With PBE+D3(BJ), we obtain for rhombohedral MoS₂ an average volume per atom of 17.2 Å³ per atom. As measured, MoS2 (R3m) has a volume of 17.73 Å³/atom (diffraction).
Calculations on ordered Al₀.₇₅In₀.₂₅P₀.₅As₀.₂₅Sb₀.₂₅ [Pm] with revTPSS yield an average volume per atom of 24.5 Å³ per atom.
Calculations on SrPd₂Ge₂ [I4/mmm] with WC (remark: doubtful: it includes the strain energy of another functional's geometry) yield a formation energy per atom of -0.76 eV/atom.
With HSE06@PBE, we obtain for Si₂CO₂ [I4̄m2] a calculated bandgap of 3.96 eV.
With PBE+D3, we obtain for ordered LiAgSnSb₁.₅As₀.₅ [Fmm2] a formation energy per atom of -0.12 eV/atom.
Calculations on the (001) surface of CoCuTe₄ [P2₁/c] (6.3 Å thick) with MACE-MPA-0 (machine-learned potential) yield a γ_surf of 0.23 J m-2.
With PBEsol, we obtain for a (11-20) film of Sr₂NF (≈8-Å-thick layer, film plane {110} in the underlying cubic frame, outermost F exchanged for H) an electron affinity of 1.45 eV.
With PBE, we obtain for the (0001) surface of hcp Cs (4.4 Å thick) a vacuum work function of 2.23 eV. When Cs (Im-3m) is measured, the work function is 1.94 eV (mean of literature values).
Calculations on S substituting for P (site 3 of 5) in In2GaAl2P5 [Cm] (1 in 15) with PBEsol+D3 (remark: doubtful: it includes the strain energy of another functional's geometry) yield a substitution energy of 0.20 eV.
With LAK, we obtain for Al substituting for Ge in a sheet of GeCrTe3 (1 in 6) (remark: doubtful: it includes the strain energy of another functional's geometry) a substitution energy of -0.09 eV.
Calculations on ZrSi2N4 [Cc] with PBE yield a formation energy per atom of -1.08 eV/atom.
Calculations on the (110) surface of PdNiSi2 [Pmm2] (9.1 Å film) with LDA yield an electronic density of states near the Fermi level (within about 0.2 eV) of 0.257 states/eV per atom.
With RPBE, we obtain for a neutral oxygen vacancy (next to 2 Cu) in Na₃Cu₅O₄ [Cm] (supercell of 24 atoms) a calculated largest Eg near the Fermi energy of 0.852 eV and a calculated HOMO-LUMO gap of 0.852 eV.
With PBEsol, we obtain for neutral antisite phosphorus on the arsenic sublattice (site 1 of 3) in ordered GaAs₀.₅P₀.₅ [P3m1] (supercell of 36 atoms) an average outward displacement of the defect's nearest neighbors of -0.066 angstrom and a max. displacement of host atoms of 0.067 angstrom.
Calculations on the (101̄0) surface of RuNi [R3̄m] (4.5 Å thick) with r2SCAN yield a vacuum work function of 4.73 eV.
Calculations on As substituting for O (site 1 of 5) in In2PO5 [P-1] (1 in 20) with MACE-MPA-0 (machine-learned potential) yield a substitution energy of 5.80 eV.